Computed values

r2SCAN+D3(BJ) gives rhombohedral GaAlMg3Se6 [R3m] (+3% uniaxial strain parallel to [1-100]) a lattice parameter a of 4.055 angstrom, a cell parameter along the c axis of 57.55 angstrom, a calculated density of 3.996 g/cm3, an avg. NN distance r_NN of 2.509 angstrom, a d_min(Al–first shell) of 2.605 angstrom and a maximum first-shell bond length around aluminum of 2.771 angstrom. r²SCAN gives Ru4CuPtAl6 [C2/m] a density of states N(E) averaged over approximately E_F ± 0.4 eV of 0.188 states/eV per atom, a highest Gamma-point phonon wavenumber of the calculated cell of 373.0 cm⁻¹ and a mixing enthalpy with respect to Cmmm Ru2PtAl3 and Cmmm Ru2CuAl3 of -18.89 meV per atom. revTPSS gives Zr2PtH2 [I4/mmm] a density of states N(E) averaged over approximately E_F ± 0.2 eV of 0.693 states/eV per atom. GGA-PBEsol gives monoclinic ordered BePbP0.5As1.5 [C2] a formation enthalpy of 0.00 eV/atom. r2SCAN+D4 predicts that AlAs ((111) biaxial strain, ε = -1%) (remark: without LO-TO splitting) has a highest phonon wavenumber at q = 0 (without LO–TO splitting) of 369 cm⁻¹. Measurements on unstrained AlAs (zinc blende, F-43m) find a highest zone-centre phonon of 363 cm⁻¹ (Raman). r²SCAN predicts that trigonal ordered Mo0.5W0.5SeTe [P3m1] has a theoretical band-gap energy of 0.87 eV. rVV10 predicts that monoclinic ReMoTiS6 [Cm] (remark: without LO-TO splitting) has a highest phonon wavenumber at q = 0 (without LO–TO splitting) of 402 cm⁻¹. TPSS predicts that ZrTiN2 [P-6] (remark: doubtful: it includes the strain energy of another functional's geometry) has a formation enthalpy of -1.42 eV/atom. LDA gives tetragonal AlNi6Hf [P4/mmm] (in the HfNi6Sn lattice) a density of states N(E) averaged over approximately E_F ± 0.2 eV of 0.767 states/eV per atom. r²SCAN gives rhombohedral SnKAs [R3m] an atomic volume of 31.9 Å3/atom. In experiments on SnKAs (P63mc), the volume is 31.21 Å³/atom (diffraction). r²SCAN predicts that rhombohedral Au3In2Sb5 [R3m] has a calculated density of 7.582 g/cm3, an avg. NN distance r_NN of 2.703 angstrom, a lattice parameter a of 4.478 angstrom, a cell parameter along the c axis of 54.09 angstrom and an avg. NN distance at the Au site (4 neighbors) of 2.681 angstrom. LDA gives CuRh2 [P-3m1] a density of states N(E) averaged over approximately E_F ± 0.2 eV of 1.109 states/eV per atom and an average band velocity magnitude at E_F of 3.993 10⁵ m/s. GGA-PBEsol predicts that CuAu-ordered Al0.5Ga0.5N [P-4m2] has an atomic volume of 10.9 Å3/atom. WC gives tetragonal CuScHf [I4mm] an atomic volume of 18.3 Å3/atom. WC predicts that RbCl2 [I4/mmm] has an atomic volume of 34.8 Å3/atom. r²SCAN predicts that V2GaC [P63/mmc] (+3% biaxial strain in the (0001) plane, other dimensions held) has a lowest Γ-point phonon frequency excluding acoustic modes (imaginary reported as negative) of 91.46 cm⁻¹. LDA predicts that PdAuIn2 [P-3m1] (+1.5% biaxial strain in the (0001) plane) has an atomic volume of 20.7 Å3/atom. GGA-PBEsol gives trigonal Al2CuNiCo [P3m1] a K_0 of 151 GPa. PBE0-1/3 gives trigonal CdYCsCl6 [P312] a lowest Γ-point phonon frequency excluding acoustic modes (imaginary reported as negative) of 41.58 cm⁻¹. vdW-DF-cx predicts that trigonal Ga2V3HfC2 [P3m1] has a theoretical band-gap energy of 0.00 eV. HSE predicts that tetragonal LiAu3Y4 [P4/mmm] ((001) biaxial strain, ε = -1.2%) has a theoretical band-gap energy of 0.00 eV. OFR2 gives hexagonal Ga5PtZr3 [P-62m] a theoretical band-gap energy of 0.00 eV. r²SCAN gives rhombohedral Pt3C [R-3c] an atomic volume of 13.5 Å3/atom. HLE16 gives monoclinic ordered ZnS0.6Te0.4 [C2] (-3% uniaxial strain parallel to [010]) a theoretical band-gap energy of 2.58 eV. GGA-PBEsol gives hexagonal Mo2P3 [P-6m2] ((0001) biaxial strain, ε = +0.75%) an atomic volume of 15.4 Å3/atom. GGA-PBEsol gives triclinic ordered Zn1.5Hg0.5WO4 [P1] an atomic volume of 13.8 Å3/atom. PET-OMAD-S (machine-learned potential) predicts that rhombohedral Al3Cu3Ag2 [R32] has a formation enthalpy of -0.09 eV/atom. GGA-PBEsol predicts that monoclinic SnAuAg4 [C2] has an atomic volume of 17.6 Å3/atom. optB88-vdW predicts that orthorhombic PbBa2F6 [Immm] ((010) biaxial strain, ε = -0.8%) (remark: without LO-TO splitting) has a highest phonon wavenumber at q = 0 (without LO–TO splitting) of 320 cm⁻¹. GGA-PBEsol gives AlSnS2 [I4/mcm] a formation enthalpy of -0.73 eV/atom. SOGGA11 gives orthorhombic ordered Mg0.5Hg0.5S [Pmc2_1] a theoretical band-gap energy of 1.88 eV. r2SCAN+D3(BJ) predicts that monoclinic CoAsO4 [C2/m] (remark: without LO-TO splitting) has a highest phonon wavenumber at q = 0 (without LO–TO splitting) of 689 cm⁻¹.